Simulation summary

Task: estimate the PBEsol result for a neutral carbon vacancy (V$_{C}$) (next to 3 Ti and 3 W) in rhombohedral WTi$_{3}$C$_{4}$ (tungsten titanium carbide) in R-3m (32-site supercell, all Δμ = 0 relative to the elemental phases).
Answer: formation energy 0.1 eV

Task: estimate the PBE result for the (110) orthorhombic intermetallic Co$_{3}$Pd surface in Pmmm (4.1 Å slab).
Answer: work function 4.9 eV

Task: estimate the r²SCAN+SOC result for the (100) face of tetragonal TiRuO$_{4}$ (titanium ruthenium oxide) in P-42$_{1}$m (4.7 Å slab) (remark: doubtful: it includes the strain energy of another functional's geometry).
Answer: surface energy 1.4 J/m²

Q: What does MACE-MPA-0 (machine-learned potential) give for rhombohedral KRbSn$_{2}$O$_{3}$ (potassium rubidium tin oxide) in R-3m?
A: The elastic constant C44 is 9.77 GPa, the highest zone-centre vibration of the computed cell is 590.4 cm⁻¹, the Poisson's ratio (Hill average) is 0.195, the longitudinal speed of sound in a polycrystal is 3.269 km/s, the transverse speed of sound in a polycrystal is 2.012 km/s and the elastic Debye temperature is 227.5 K.

Task: estimate the PBE+D3 result for a neutral K vacancy in perovskite KMgF3 in Pm-3m (40-atom cell) (remark: doubtful).
Answer: net spin moment of the cell 0.002 μB and largest spin moment on one atom 0.000 μB

Q: What does PW91 give for the (110) cubic intermetallic TiMg surface in Pm-3m (7.1 Å slab)?
A: The density of states within about 0.2 eV of the Fermi level is 1.722 states/eV per atom.

Task: estimate the r2SCAN result for TaVO5 in Pmc21.
Answer: volume 12 Å³ per atom
Measurements on TaVO5 (Pnma) find a volume of 16.19 Å³/atom (diffraction).

Q: What does RPBE give for the (010) face of orthorhombic ZrTiNiSi$_{3}$ (zirconium titanium nickel silicide) in Amm2 (3.7 Å slab)?
A: The work function is 3.8 eV.